When hexagonal Nb2Cu3Ag (space group P-6m2, No. 187) is calculated with r²SCAN, the V/N is 14 Å³/atom.
When beta-molybdenum digermanide (uniaxial strain ∥ [100]: -3.6%, transverse dimensions constant) is calculated with MS-PBEl, the DOS within ~0.2 eV of E_F is 0.214 states/eV per atom, the mean Fermi speed is 4.132 10⁵ m/s, the ΔE vs. the undeformed cell is 20.59 meV atom⁻¹ and the tension-positive uniaxial stress is -12.19 GPa.
We ran vdW-DF3-opt1 on orthorhombic AlInO2Cl2 (space group Pmm2, No. 25) and found that its electron effective mass is 0.39 m_e.
Experiment gives CdSe (F-43m) a band gap of 1.7 eV (sphalerite, 300 K, direct). When zincblende cadmium(II) selenide (space group F-43m, No. 216) is calculated with AM05, the computed VBM–CBM gap is 0.5 eV.
When unstrained SrO2 (I4/mmm) is measured, the volume is 13.76 Å³/atom (diffraction). When SrO2 (space group Cmcm) (-2% uniaxial strain along [100]) is calculated with GAM, the V/N is 18 Å³/atom.
We ran GGA-PBEsol on Ta2WTiC4 (space group Amm2) (remark: without LO-TO splitting) and found that its highest phonon wavenumber at q = 0 (without LO–TO splitting) is 707 1/cm.
When ZrNiCuSi2 (space group I-4m2) (+2.4% uniaxial strain along [100]) is calculated with DFT-LDA, the DOS within ~0.2 eV of E_F is 0.284 states/eV per atom, the ΔE vs. the undeformed cell is 4.884 meV atom⁻¹ and the tension-positive uniaxial stress is 4.976 GPa.
In experiments on unstrained BeO (bromellite, P63mc), the highest zone-centre phonon is 1097 cm⁻¹ (Raman). When bromellite (beryllium monoxide) (biaxially strained by +2% in the (10-10) plane) is calculated with DFT-LDA (remark: without LO-TO splitting), the highest phonon wavenumber at q = 0 (without LO–TO splitting) is 874 1/cm.